MgZnGaAl3O8 (space group R3m) (+1.6% biaxial strain in the (0001) plane) was studied in HSE06@PBE, where its theoretical direct band gap equals 5.578 eV. ε-cobalt monosilicide (-1% uniaxial strain parallel to [001]) was studied in MACE-MPA-0 (machine-learned potential), where its lowest Γ-point phonon frequency excluding acoustic modes (imaginary reported as negative) equals 178.1 cm^-1. tetragonal Cr4CuO8Zn (space group I-4m2, tetragonal) (+3.6% biaxial (100) strain at constant perpendicular cell length) was studied in PBEsol, where its N(E) within ~0.4 eV of EF equals 0.372 states/eV per atom, its spin polarisation in the vicinity of the Fermi level equals -9.99 %, its maximum spin magnetic moment on a single atom equals 2.257 μ_B and its strain energy equals 30.01 meV per atom. cubic I3KSr (space group Pm-3m, cubic) (at 1.5 gigapascals) was studied in PET-MAD-S 1.6 (machine-learned potential), where its V/N equals 47.5 Å^3/atom. Within PBE, orthorhombic Au4In3Sn (space group Pmm2, orthorhombic) is found to have a maximum distance from Sn to its first-shell neighbors of 3.161 Å. tetragonal O2PbSn (space group P4mm, tetragonal) (+2% uniaxial strain parallel to [001]) was studied in SevenNet-l3i5+D3(BJ) (machine-learned potential), where its lowest Γ-point phonon frequency excluding acoustic modes (imaginary reported as negative) equals 94.04 cm^-1. tetragonal H2LiRb (space group P4/mmm, tetragonal) was studied in TPSS (remark: doubtful), where its harmonic average of the effective mass of holes over crystal directions equals 0.748 m_e. cubic Ba2O6PaY (space group Fm-3m, cubic) was studied in PET-MAD-S 1.6 (machine-learned potential), where its V/N equals 17.0 Å^3/atom. trigonal Ga3InS4 (space group P3m1, trigonal) was studied in PBE+D3(BJ), where its V/N equals 22.8 Å^3/atom. Within LDA, hexagonal Si2TiW (space group P-6m2, hexagonal) is found to have a V/N of 14.3 Å^3/atom. Within r²SCAN, cubic PdTiZn2 (space group Fm-3m, cubic) is found to have a N(E) within ~0.2 eV of EF of 0.478 states/eV per atom and a mean Fermi velocity ⟨vF⟩ of 3.269 10⁵ m/s. cubic NbRu2Ti (space group Fm-3m, cubic) was studied in PET-MAD-S 1.6 (machine-learned potential), where its V/N equals 15.4 Å^3/atom. Within optB88-vdW, 2H-tungsten diselenide (space group P6_3/mmc, hexagonal) (at 6 gigapascals) (remark: without LO-TO splitting) is found to have an ω_max(Γ) of 307 cm^-1. In the lab, WSe2 (P63/mmc) at ambient pressure shows a highest zone-centre phonon of 310 cm⁻¹ (resonant Raman scattering). Within PBEsol, Ag2Ni3Sn2 (space group Cm) (-3% biaxial strain in the (010) plane) is found to have a lattice constant a of 11.59 Å, a b of 4.156 Å, a length of lattice vector c of 4.998 Å, a crystal density of 9.429 g/cm3, an average nearest-neighbour interatomic distance of 2.466 Å and a shortest Ag nearest-neighbour distance of 2.558 Å. Within SCAN, trigonal GeHfO8Si2 (space group P3m1, trigonal) is found to have a theoretical bandgap of 4.73 eV. Within LDA, YSc4AlN6 (space group Pm) (+3.6% shear strain between [001] and [010]) (remark: doubtful: the gap is so narrow that the bands may be crossed or inverted) is found to have a theoretical direct band gap of 0.073 eV. CaCdCo5Zn5 (space group P3m1) was studied in MACE-MPA-0 (machine-learned potential), where its VRH shear modulus G equals 39.79 GPa, its modulus of elasticity (Hill average) equals 104.1 GPa, its elastic modulus C11 equals 138.8 GPa, its elastic modulus C12 equals 62.96 GPa, its elastic modulus C13 equals 61.15 GPa and its elastic modulus C33 equals 169.7 GPa. Within PBE, orthorhombic Al3O9Ti2Y (space group Cmmm, orthorhombic) is found to have a crystal density of 4.537 g/cm3, an average nearest-neighbour interatomic distance of 1.895 Å, a lattice constant a of 5.190 Å, a b of 15.79 Å, a length of lattice vector c of 3.659 Å and a mean Ti-site bond distance (CN = 12) of 2.596 Å. Within LDA, monoclinic C5NNb2Ta2V2 (space group Pm, monoclinic) (+2% biaxial (001) strain at constant perpendicular cell length) is found to have a N(E) within ~0.4 eV of EF of 0.485 states/eV per atom. Within PBEsol, cubic perovskite lead metastannate is found to have a V/N of 13.5 Å^3/atom. In experiments on PbSnO3 (Fd-3m), the volume is 15.39 Å³/atom (diffraction). EuGaO3 (space group C2/m) (-0.8% uniaxial strain along [100]) was studied in PET-OMat-S (machine-learned potential), where its strain energy equals 0.311 meV per atom and its uniaxial stress (tension positive) equals -0.872 GPa. Within PBE, rhombohedral Al2LaO6Ti (space group R32, rhombohedral) is found to have a V/N of 10.5 Å^3/atom. orthorhombic MoSi4W (space group Cmme, orthorhombic) (under biaxial strain of -2% in the (010) plane) was studied in optB88-vdW, where its N(E) within ~0.4 eV of EF equals 0.136 states/eV per atom, its strain energy equals 16.80 meV per atom and its average in-plane stress (σxx + σyy)/2 (tensile > 0) equals -9.993 GPa. rhombohedral NbSSe (space group R3m, rhombohedral) was studied in LDA, where its V/N equals 19.2 Å^3/atom.